## cubic SnZnCo₂ in Fm3̄m, (110)-plane biaxial strain: +2.4%, cell clamped out of plane
DFT-HSE06 results
mean density of states in a window of roughly ±0.2 eV centred on E_F: 0.470 states/eV per atom
electron spin polarization in an energy window around E_F: -55.39 %
highest spin magnetic moment among all atomic sites: 1.863 Bohr magnetons

## trigonal Ga₃InTe₃S in P3m1, under 1 GPa
rVV10 results
wavenumber of the lowest-lying optical phonon at the Brillouin zone centre (negative if imaginary): 20.68 cm⁻¹

## hexagonal KIF₂ in P6₃/mmc
PET-MAD-S 1.6 (machine-learned potential) results
wavenumber of the lowest-lying optical phonon at the Brillouin zone centre (negative if imaginary): -35.22 cm⁻¹

## MgVI3Br in C2/m
PBEsol+DMFT results
computed bandgap energy: 2.38 eV

## rhombohedral LaNa₂O₆I in R3̄, under biaxial strain of -2% in the (112̄0) plane
DFT-PBEsol results
wavenumber of the lowest-lying optical phonon at the Brillouin zone centre (negative if imaginary): 107.0 cm⁻¹
mean high-frequency relative permittivity: 3.735
directionally averaged long-wavelength refractive index: 1.933

## hexagonal silver fluoride (AgF) in P6₃/mmc, under biaxial strain of +2.4% in the (0001) plane
LAK results
computed direct gap E_g,dir: 0.684 eV
measured: unstrained AgF (Fm-3m): smallest direct gap 4.63 eV (single crystal, direct transition at zone centre)

## ilmenite-type zinc metatitanate
SG4 results
remark: without LO-TO splitting
maximum zone-center phonon frequency (no LO-TO splitting): 686 cm⁻¹

## CaLaPb6 in Fm-3m
DFT (LDA) results
ΔE_f: -0.46 eV/atom

## KZn2BSe3Cl2 in R32
DD-RSH-CAM results
computed bandgap energy: 4.46 eV

## tetragonal WMoGa₂O₈F₂ in P4̄m2
PET-OMat-S (machine-learned potential) results
θ_D from elastic constants: 389.1 K

## YSc2InN4 in P4/mmm
PET-MAD-S 1.6 (machine-learned potential) results
wavenumber of the lowest-lying optical phonon at the Brillouin zone centre (negative if imaginary): 133.2 cm⁻¹

## tetragonal Zr₂GeSiO₈ in I4̄
DFT-r2SCAN results
ΔE_f: -3.08 eV/atom

## tetragonal beryllium oxide (BeO) in P4₂/mnm, under biaxial strain of +1.2% in the (100) plane
PET-OMat-S+D3(BJ) (machine-learned potential) results
atomic volume: 7.3 Å³ per atom
measured: unstrained BeO (P42/mnm): volume 6.97 Å³/atom (diffraction)

## rhombohedral Sc₂SbS in R3m
HISS results
mean density of states in a window of roughly ±0.2 eV centred on E_F: 0.545 states/eV per atom
avg. Fermi velocity v_F: 3.519 10⁵ m/s

## Fr2AgGaF6 in Fm-3m, +0.75% biaxial strain in the (111) plane
DFT-PBEsol results
wavenumber of the lowest-lying optical phonon at the Brillouin zone centre (negative if imaginary): 56.74 cm⁻¹

## cubic SnIn₃ in Pm3̄m
DFT-r2SCAN results
avg. Fermi velocity v_F: 10.10 10⁵ m/s

## Zn7S3Te4 in Imm2
DFT-HSE06 results
computed bandgap energy: 1.55 eV

## tetragonal HgLaAsO in P4/nmm
DFT-r2SCAN results
atomic volume: 20.9 Å³ per atom

## cubic Zn₃Hf in Pm3̄m
DFT-HSE06 results
atomic volume: 16.5 Å³ per atom

## monoclinic Zn₂SnCdTe₄ in C2/m, under biaxial strain of +3% in the (010) plane
DFT-r2SCAN results
longest center-to-vertex distance in the Sn coordination polyhedron: 3.136 Å
ε_⊥ (normal to the (010) plane): -2.306 %

## CaCoSn in P4/nmm
HISS results
net spin moment: 0.65 μ_B/atom

## monoclinic SrTe₂ in C2/c
DFT-r2SCAN results
remark: without LO-TO splitting
maximum zone-center phonon frequency (no LO-TO splitting): 155 cm⁻¹

## Ni7Au in Fm-3m
DFT-PBEsol results
K_0: 220 GPa

## zircon scandium vanadate
DFT-PBEsol results
Hill shear modulus: 47.10 GPa
E_VRH: 128.8 GPa
elastic constant C11: 271.3 GPa
elastic constant C12: 86.01 GPa
elastic constant C13: 109.1 GPa

## trigonal CuNiSb₂ in P3̄m1, under biaxial strain of +1% in the (112̄0) plane
rev-vdW-DF2 results
computed bandgap energy: 0.00 eV

## InBi2O4Br in P4/mmm
MACE-MPA-0 (machine-learned potential) results
atomic volume: 17.4 Å³ per atom

## tetragonal Ag₄PtPd₄ in I4/mmm, under uniaxial strain of -1% in the [001] direction
PET-OMat-S (machine-learned potential) results
wavenumber of the lowest-lying optical phonon at the Brillouin zone centre (negative if imaginary): 95.79 cm⁻¹

## rhombohedral In₂Sc₃N₅ in R3̄m
DFT-PBEsol results
electron band mass: 0.60 m₀

## tetragonal Ag₂EuSi₂ in I4/mmm
optPBE-vdW results
net spin moment: 1.36 μ_B/atom

## orthorhombic Al₂STe₂ in Imm2
DFT-PBEsol results
static dielectric constant: 9.9

## Zn2SiGeSe6 in R3
HSE06+D3(BJ) results
atomic volume: 20.7 Å³ per atom

## trigonal GaIn₂As₂Sb in P3m1, under uniaxial strain of +1.6% in the [0001] direction
DFT-PBEsol results
mean density of states in a window of roughly ±0.2 eV centred on E_F: 0.077 states/eV per atom
strain energy per atom: 2.033 meV per atom
applied uniaxial stress (σ > 0 for tension): 1.415 GPa